Compound  Symmetry  Case  Method  Remark  Result  measured
tetragonal calcium nickel phosphide Ca$_2$Ni$_6$P$_5$  I4/mmm, tetragonal  +3% uniaxial strain along [001]  PBEsol  -  density of states within about 0.4 eV of the Fermi level 0.576 states/eV per atom; energy relative to the unstrained cell 6.682 meV/atom; uniaxial stress, positive in tension 5.257 GPa  -
CdCl2-type nickel chloride  R-3m, rhombohedral  -3% biaxial strain in the (0001) plane  PBE+D3(BJ)  -  lattice constant a 3.345 Å; lattice constant c 17.43 Å; density 3.822 g/cm³; mean distance to the nearest neighbour 2.359 Å; shortest distance from Cl to its first shell of neighbours 2.359 Å; longest distance from Cl to its first shell of neighbours 2.359 Å  unstrained NiCl2 (R-3m): a = 3.47 Å; unstrained NiCl2 (hexagonal, R-3m): density 3.55 g/cm³ (298 K)
PtNi3  P2/m  at 4 GPa  PBEsol  -  net moment 0.50 μB per atom  Ni0.75Pt0.25 (alloy) at ambient pressure: saturation moment per atom 0.44 μB
orthorhombic GeSi$_2$  Imma, orthorhombic  at 1.5 GPa  GFN1-xTB (tight binding)  -  lowest optical phonon at the zone centre (negative if imaginary) 84.56 cm⁻¹  -
monoclinic platinum tungsten selenide PtWSe$_4$  P2/m, monoclinic  at 1 GPa  optB88-vdW  -  density of states within about 0.2 eV of the Fermi level 0.561 states/eV per atom  -
hexagonal yttrium ruthenium aluminum silicide YRu$_3$AlSi  P6$_3$/mmc, hexagonal  -  MACE-MPA-0 (machine-learned potential)  -  shear modulus (Hill average) 52.70 GPa; Young's modulus (Hill average) 142.4 GPa; elastic constant C11 204.6 GPa; elastic constant C12 109.8 GPa; elastic constant C13 146.4 GPa; elastic constant C33 242.6 GPa  -
Sc2S2Se  P-3m1  -  LDA  doubtful  mean electron mass 1.30 electron masses  -
trigonal Au-Cu-Sn compound AuCuSn$_2$  P-3m1, trigonal  -4.5% uniaxial strain along [1-100]  LDA (VWN)  -  density of states within about 0.2 eV of the Fermi level 0.354 states/eV per atom; mean Fermi velocity 10.77 10⁵ m/s  -
trigonal hafnium molybdenum nitride HfMoN$_2$  P-3m1, trigonal  -  PBE  -  mean Fermi velocity 3.786 10⁵ m/s  -
monoclinic WGePbO$_6$  P2, monoclinic  on the lattice of ZrGePbO6  PBEsol  doubtful  mean electron mass 1.70 electron masses  -
CdI2-type iridium ditelluride  -  -1.5% biaxial strain in the (11-20) plane  rev-vdW-DF2  -  volume 25.2 Å³ per atom  unstrained IrTe2 (C2): volume 23.77 Å³/atom (100 K, diffraction)
monoclinic AsB$_3$O$_6$  C2, monoclinic  +2% uniaxial strain along [001]  LDA  -  theoretical band gap 4.49 eV  -
tetragonal potassium strontium aluminum germanide KSrAl$_7$Ge  P4mm, tetragonal  -  PBE  -  volume 22.5 Å³ per atom  -
monoclinic Ag-Cu-Sn compound AgCu$_5$Sn$_2$  Pm, monoclinic  -0.75% uniaxial strain along [100]  LDA  -  theoretical band gap 0.00 eV  -
orthorhombic Fe-Co-Ni compound Fe$_4$Co$_3$Ni  Cmmm, orthorhombic  -1% biaxial strain in the (001) plane  PBEsol  -  volume 10.9 Å³ per atom  -
monoclinic ordered GaP$_{0.75}$As$_{0.25}$  Cm, monoclinic  -1.5% uniaxial strain along [010]  SCAN  -  theoretical band gap 1.49 eV  GaP0.75As0.25 (alloy, F-43m): band gap 2.12 eV (300 K, indirect, single-crystal epitaxial film, optical measurement)
orthorhombic Fe-Pt-Ni compound FePtNi$_6$  Cmcm, orthorhombic  -  vdW-DF  -  density of states within about 0.4 eV of the Fermi level 1.145 states/eV per atom; spin polarisation near the Fermi level -54.05 %; largest spin moment on one atom 2.913 μB  -
tetragonal KCsFCl  P4/mmm, tetragonal  -  HSE06@PBE  -  theoretical smallest direct gap 6.298 eV  -
orthorhombic Hf$_2$Ba$_2$SiCl$_5$  Immm, orthorhombic  -  PBE  doubtful: it includes the strain energy of another functional's geometry  energy of formation -1.53 eV per atom  -
cubic perovskite lead zirconate  -  -  LDA  -  theoretical band gap 2.16 eV  -
cubic ordered Rb$_{0.5}$K$_{0.5}$Au  Fm-3m, cubic  at 2 GPa  MACE-MPA-0 (machine-learned potential)  without LO-TO splitting  top optical phonon 116 cm⁻¹  -
trigonal MgCu$_2$SiO$_4$  P-3m1, trigonal  at 3 GPa  PBE  doubtful  density of states within about 0.2 eV of the Fermi level 0.323 states/eV per atom  -
orthorhombic tridymite (SiO2)  C2221  -0.8% uniaxial strain along [100]  BKS (force field)  without LO-TO splitting  top optical phonon 1263 cm⁻¹  unstrained SiO2 (P42/mnm): highest zone-centre phonon 966.2 cm⁻¹ (Raman)
hexagonal lutetium indium bismuth arsenide LuIn$_2$Bi$_2$As  P-6m2, hexagonal  at 1 GPa  LDA  -  volume 33.7 Å³ per atom  -